Computed values

ZrTaTe₄ (P-3m1), ε_[11-20] = -1.5%, uniaxial | rev-vdW-DF2 | cell volume per atom 27.8 Å^3/atom
BiI₃ (P-31m) | PBE+D3(BJ) | cell volume per atom 42.3 Å^3/atom [expt.: BiI3 (R-3): volume 42.23 Å³/atom (diffraction)]
AuBiS₂ (P3m1) | MACE-MPA-0 (machine-learned potential) | cell volume per atom 28.7 Å^3/atom
WSSe (Cm) | vdW-DF-cx | cell volume per atom 19.1 Å^3/atom
CsCl-type LiAu | AM05 | cell volume per atom 14.4 Å^3/atom
SiHfCN (P4/mmm) | DFT (PBE) | cell volume per atom 11.3 Å^3/atom
Li₂AgHF₂ (P-3m1), ε_biax = -1.5% in the (0001) plane | PET-MAD-S 1.6 (machine-learned potential) | cell volume per atom 9.8 Å^3/atom
ordered Ga₀.₂₅In₀.₇₅N (Pm) | GFN1-xTB (tight binding) | cell volume per atom 16.1 Å^3/atom
wurtzite InAs (P63mc), -1.5% biaxial strain in the (0001) plane | revPBE | cell volume per atom 29.4 Å^3/atom [expt.: unstrained InAs (F-43m): volume 27.79 Å³/atom (diffraction)]
Zn4InAlO7 (P63/mmc) | DFT (PBE) | cell volume per atom 12.0 Å^3/atom
GaY₂N₃ (P3m1) | DFT (PBEsol) | cell volume per atom 15.7 Å^3/atom
CuV₂O₆ (P-1), ε_biax = -0.75% in the (010) plane | DFT (PBEsol) | cell volume per atom 12.3 Å^3/atom
Nb₃CS₂ (P-3m1), at 6 GPa | PET-OMat-S (machine-learned potential) | cell volume per atom 14.3 Å^3/atom
Ba₂LiOsO₆ (Fm-3m) | DFT (PBE) | cell volume per atom 13.8 Å^3/atom [expt.: volume 13.31 Å³/atom (diffraction)]
PbZnSe2 (R-3m) | DFT (PBEsol) | cell volume per atom 23.0 Å^3/atom
CuScS₂ (I-42d) | AM05 | cell volume per atom 20.4 Å^3/atom [expt.: CuScS2 (P3m1): volume 18.40 Å³/atom (diffraction)]
Si₃Fe (Fm-3m) | DFT (PBE) | cell volume per atom 12.5 Å^3/atom
BVSi2 (R3m), at 8 GPa | DFT (PBE) | cell volume per atom 11.9 Å^3/atom
orthorhombic SiSe₂, ε_biax = -0.75% in the (001) plane | CHGNet 0.3.0+D3(BJ) (machine-learned potential) | cell volume per atom 25.6 Å^3/atom [expt.: unstrained SiSe2 (Ibam): volume 28.25 Å³/atom (diffraction)]
CaZnSeTe (R3m), at 6 GPa | DFT (PBE) | cell volume per atom 23.2 Å^3/atom
La₂Fe₃AuSi₄ (P-4m2) | SevenNet-0 (machine-learned potential) (remark: not the ground state) | cell volume per atom 17.2 Å^3/atom
SnGeO4 (Cmmm) | PET-OMat-S (machine-learned potential) | cell volume per atom 11.2 Å^3/atom
La₃Ni₂B₂N₃ (I4/mmm), ε_biax = -1.2% in the (001) plane | DFT-LDA | cell volume per atom 13.3 Å^3/atom [expt.: unstrained La3Ni2B2N3 (I4/mmm): volume 14.30 Å³/atom (diffraction)]
ordered In₀.₅Al₁.₅NP (Pm) | PET-OMat-S (machine-learned potential) | cell volume per atom 16.2 Å^3/atom